{"formula": "cubic La₂Y₂Rh₃", "sg": "I2₁3", "xc": "r2SCAN", "shear modulus G [GPa]": 25, "tensile modulus [GPa]": 66}
{"formula": "tetragonal Cs₂SnTe₅", "sg": "I4/mcm", "xc": "r2SCAN+rVV10", "shear modulus G [GPa]": 10, "tensile modulus [GPa]": 26}
{"formula": "chalcopyrite LISe", "xc": "r2SCAN+rVV10", "shear modulus G [GPa]": 15, "tensile modulus [GPa]": 39}
{"formula": "Hf5TaFe6", "sg": "Cmmm", "xc": "r2SCAN", "shear modulus G [GPa]": 83, "tensile modulus [GPa]": 214}
{"formula": "C40 vanadium disilicide", "xc": "r2SCAN", "shear modulus G [GPa]": 163, "tensile modulus [GPa]": 379, "observed": "shear modulus 142 GPa, Young's modulus 342.6 GPa (single crystal, Hill average of measured single-crystal elastic constants)"}
{"formula": "orthorhombic La₂Pt₈As", "sg": "Amm2", "xc": "r2SCAN", "shear modulus G [GPa]": 59, "tensile modulus [GPa]": 158}
{"formula": "Ti3Ge", "sg": "Cmcm", "xc": "r2SCAN", "shear modulus G [GPa]": 57, "tensile modulus [GPa]": 150}
{"formula": "Sn2GeSi", "sg": "I-42d", "xc": "r2SCAN", "shear modulus G [GPa]": 39, "tensile modulus [GPa]": 97}
{"formula": "α-silver orthovanadate", "xc": "r2SCAN", "shear modulus G [GPa]": 13, "tensile modulus [GPa]": 37}
{"formula": "tetragonal Hf₂CoIn", "sg": "P4/mmm", "xc": "PBEsol", "shear modulus G [GPa]": 36, "tensile modulus [GPa]": 99}
{"formula": "orthorhombic Mn₄FeGa", "sg": "Amm2", "xc": "r2SCAN", "shear modulus G [GPa]": 55, "tensile modulus [GPa]": 139}
{"formula": "La3Ir2Zn3", "sg": "Cmcm", "xc": "r2SCAN+rVV10", "shear modulus G [GPa]": 21, "tensile modulus [GPa]": 58}
{"formula": "cubic Y₂AuSn", "sg": "Fm3̄m", "xc": "r2SCAN+rVV10", "shear modulus G [GPa]": 24, "tensile modulus [GPa]": 66}
{"formula": "monoclinic Ag₂HgGeTe₂S₂", "sg": "C2", "xc": "r2SCAN", "shear modulus G [GPa]": 14, "tensile modulus [GPa]": 39}
{"formula": "monoclinic LaScGe₂O₇", "sg": "C2", "xc": "r2SCAN", "shear modulus G [GPa]": 50, "tensile modulus [GPa]": 131}
{"formula": "hexagonal SrLa₂Ga₆", "sg": "P6/mmm", "xc": "r2SCAN", "shear modulus G [GPa]": 50, "tensile modulus [GPa]": 118}